r2SCAN meta-GGA gives B1 magnesium monoxide ([001]–[110] shear strain: +4.5%) a calculated band gap of 5.49 eV. Measurements on unstrained MgO (rock salt, Fm-3m) find a band gap of 7.83 eV.

DFT-LDA predicts that RbLi2InCl6 (space group R-3) has a calculated band gap of 3.73 eV.